Simulation summary

lanthanum gold silicide LaAu$_2$Si$_2$ [No. 139], (1 0 0) slab, 8.8 Å film by DFT-PBE => work function 4.00 eV
Co$_2$PtNi$_9$ intermetallic [No. 164] by DFT-PBE => formation energy -0.01 eV per atom
baddeleyite-type NbNO [P21/c], (010) surface, 7.5 Å film by HSE06@PBE => computed smallest direct gap 1.936 eV; vs expt.: NbNO (P21/c): band gap 2.1 eV (film)
ordered Mg$_{0.25}$Zn$_{0.75}$O [No. 156], neutral oxygen vacancy (site 2 of 4), 32-atom cell by DFT-PBE => mean outward shift of the defect site's first shell of neighbours -0.064 Å, largest shift of a host atom 0.301 Å
(11$\bar{2}$0) ordered CdS$_{0.2}$Te$_{0.8}$ surface [No. 160], 4.5 Å film by DFT (LDA) => mean distance to the nearest neighbour 2.630 Å, distance between the film's outermost nuclei 2.919 Å, shortest distance between two atoms 2.426 Å
ScGe$_2$SbTe$_5$ [No. 156] by rVV10 => volume 30.5 Å³ per atom
ordered Nb$_{0.5}$Ta$_{0.5}$C [No. 123], lead-for-tantalum substitution, 1 in 8 by DFT-PBE => lattice constant a 3.198 Å, lattice constant c 4.523 Å, mean distance from the doped site to its 6 nearest neighbours 2.358 Å, change in volume per atom 2.844 %
barium hydride chloride (BaHCl), (100) slab, about 9 Å thick, with Ca for the outermost Ba by PBE+D3 => electron affinity 2.11 eV
hcp copper by DFT-PBEsol => volume 11.4 Å³ per atom; vs expt.: Cu (Fm-3m): volume 11.83 Å³/atom (diffraction)
CuInTe2 [I-42d], (110) surface, 6.5 Å film by DFT-PBEsol => computed band gap 0.25 eV; vs expt.: bulk CuInTe2 (I-42d): band gap 0.96 eV
(1 1 0) ordered TaGa$_{0.5}$Al$_{0.5}$ surface [No. 47], 11.6 Å film by DFT (r2SCAN) (remark: doubtful: it includes the strain energy of another functional's geometry) => surface energy 1.77 J/m²
hafnium zirconium nitride HfZrN [No. 31] by DFT-PBE => volume 15.9 Å³ per atom
Rh$_2$CdPb$_3$ intermetallic [No. 42] by DFT-PBE => volume 22.0 Å³ per atom
GaAlAsSb [R3m], (11-20) surface, 8.5 Å film by DFT-PBE => mean distance to the nearest neighbour 2.529 Å, distance between the film's outermost nuclei 7.305 Å, shortest distance between two atoms 2.459 Å
tungsten molybdenum chromium nitride W$_2$MoCrN$_4$ [No. 8], (0 1 0) slab, 4.2 Å film by DFT-PBE => computed band gap 0.00 eV
(10$\bar{1}$0) B4 magnesia surface, 5.7 Å film by DFT-PBEsol => electron affinity 2.66 eV; vs expt.: MgO (rocksalt, Fm-3m): electron affinity 0.85 eV (300 K)
magnesium copper tin antimonide Mg$_2$Cu$_2$SnSb [No. 31], (1 0 0) slab, 4.3 Å film by PET-OMat-S (machine-learned potential) => surface energy 0.78 J/m²
Pt3Zn3Al2 [Pm], neutral Zn vacancy (next to 3 Al, 6 Pt and 4 Zn), 32-atom cell by DFT-PBEsol => density of states within about 0.4 eV of the Fermi level 0.311 states/eV per atom
lanthanum oxyfluoride (LaOF) [No. 216], (1 1 0) slab, 4.1 Å film by HSE06@PBE => ionization energy 6.47 eV
ordered Ge$_{0.5}$Si$_{0.5}$O$_2$ [No. 65], neutral oxygen vacancy (next to 2 Ge and 1 Si), 24-atom cell by DFT (r2SCAN) => mean outward shift of the defect site's first shell of neighbours -0.074 Å, largest shift of a host atom 0.168 Å
orthorhombic GeS [Pnma], sheet, 4 layers by rev-vdW-DF2 => cleavage energy 0.54 J/m²
CaHg intermetallic [No. 65], under +1% of biaxial strain in the (110) plane by DFT (r2SCAN) => density of states within about 0.4 eV of the Fermi level 0.561 states/eV per atom
WTeSe [No. 12] by PBE+D3(BJ) => volume 22.1 Å³ per atom
CoAgAl intermetallic [No. 156] by DFT-PBE => volume 14.5 Å³ per atom